Computed values

crystal  space group  functional  remark  computed band gap [eV]  lab value
Na3DyCl6  C2  r2SCAN+rVV10  4f levels left out  5.68  -
CeAlSi2  No. 164  DFT-r2SCAN  -  0.00  -
CsY2Te3  No. 164  DFT-PBE  -  0.00  -
CaMg2F6  No. 62  DFT-HSE06  -  9.52  -
BaSi2P2ON6  No. 31  DFT-HSE06  -  6.01  -
ThIr3B2  No. 191  DFT-r2SCAN  -  0.00  band gap 0 eV (a metal, no gap)
ThUPt4  P4/nmm  DFT-r2SCAN  -  0.00  -
Cs2Cd3Te4  No. 72  DFT-HSE06  -  2.45  band gap 2.45 eV (single crystal, direct, undoped)
HfNF  No. 57  DFT-r2SCAN  -  2.47  -
La2C2Te  No. 12  DFT-HSE06  -  0.00  -
PbSnGe2S4  Pm  DFT-HSE06  -  1.39  -
kyawthuite (bismuth antimonate)  No. 15  DFT-HSE06  -  4.04  -
Li2BeCl4  Fd-3m  evGW0  -  9.31  -
rhombohedral yttrium oxychloride  -  DD-r2SCANH with spin-orbit coupling  -  7.35  -
BaAlSnH  No. 156  DFT-HSE06  -  1.07  -
TlBiCl6  No. 148  vdW-DF3-opt2  -  1.63  -
MgGeS3  No. 9  DFT-r2SCAN  -  2.63  -
ZrAsP  P4/nmm  DFT (LDA)  -  0.00  -
Rb2B2As2O7  R-3m  DD-r2SCANH with spin-orbit coupling  -  7.11  -
InSn2TaO8  C2/c  DFT-HSE06  -  4.40  -
MgTiN2  R-3m  r2SCAN+rVV10  -  0.62  -
Sc4Pd3  No. 139  DFT-r2SCAN  -  0.00  -
AgNiNb2Se6  No. 160  r2SCAN+rVV10  -  0.00  -
BeSiAs2  Pmc21  DFT-r2SCAN  -  0.89  -